Computed values

Within PBE, P_{C} in HfTiCSi [Pmc2_1, orthorhombic] (1 of 8 replaced) is found to have a cell length a of 3.387 Å, a b-axis length of 4.824 Å, a lattice parameter c of 6.644 Å, an average distance from the dopant site to its 2 nearest neighbors of 2.320 Å and a ΔV/V (per-atom volumes) of 2.450 %. Y2Al3InN6 [C2/m, monoclinic] was studied in PET-OMat-S (machine-learned potential), where its elastic Debye temperature θD equals 646.7 K. A freestanding sheet of Y4C4I3Br was studied in PET-OMAD-S (machine-learned potential), where its E_f equals -1.04 eV atom⁻¹. Na2PtC2 [P-3m1] was studied in r2SCAN, where its cell length a equals 4.480 Å, its lattice parameter c equals 5.185 Å, its ρ_calc equals 4.884 g/cm^3, its avg. NN distance rNN equals 1.957 Å and its shortest interatomic distance equals 1.267 Å. As measured, Na2PtC2 (P-3m1) has a = 4.503, c = 5.205 Å (powder).